1. MgBeO2 (P3m1), +0.5% uniaxial strain along [1-100]: DFT-PBEsol mean atomic volume 9.4 Å³ per atom
2. Ta3WMo3 (R3m): DFT-PBEsol mean atomic volume 16.3 Å³ per atom
3. W3N8 (Cmmm), (100)-plane biaxial strain: -0.5%: rev-vdW-DF2 mean atomic volume 12.0 Å³ per atom
4. AlIn3O6 (R3), -0.8% biaxial strain in the (0001) plane: PET-OMat-S (machine-learned potential) mean atomic volume 11.9 Å³ per atom
5. WBaO4 (I4_1/a), at 6 GPa: DFT-r2SCAN mean atomic volume 15.5 Å³ per atom
6. 6H-ZnS (P63mc), started as P63mc: DFT-PBE mean atomic volume 20.2 Å³ per atom; vs measured: ZnS (16-layer polytype, P63mc): volume = 19.78 Å³/atom (diffraction)
7. Sn2GeSi (R3m), +2.4% biaxial strain in the (0001) plane: GFN1-xTB (tight binding) mean atomic volume 28.5 Å³ per atom
8. Pb6S5Se (C2/m), at 1 GPa: PET-OMat-S (machine-learned potential) mean atomic volume 27.0 Å³ per atom
9. Ta2CaBaO6 (I-42m): DFT-PBEsol mean atomic volume 13.1 Å³ per atom
10. HfGeO4 (Pmn2_1), (001)-plane biaxial strain: -0.8%: DFT-PBEsol mean atomic volume 17.6 Å³ per atom; vs measured: unstrained HfGeO4 (I41/a): volume = 10.34 Å³/atom (diffraction)
11. Sn2CuAu (P-3m1): PET-OMAD-S (machine-learned potential) mean atomic volume 20.3 Å³ per atom
12. LaFeO3 (Pm-3m): PET-OMat-S (machine-learned potential) mean atomic volume 12.4 Å³ per atom; vs measured: LaFeO3 (Pnma): volume = 12.10 Å³/atom (50 K, diffraction)
13. ZrCdY2O6 (P2_1/c): DFT-PBE mean atomic volume 14.1 Å³ per atom
14. RuTiO4 (P-42_1m), -1% [001] uniaxial strain: DFT-PBE mean atomic volume 10.6 Å³ per atom
15. B2 RhMn: DFT-PBEsol mean atomic volume 13.4 Å³ per atom; vs measured: volume = 14.10 Å³/atom (diffraction)
16. ZrPbSr2O6 (Fm-3m), at 2.5 GPa: DFT-PBEsol mean atomic volume 14.3 Å³ per atom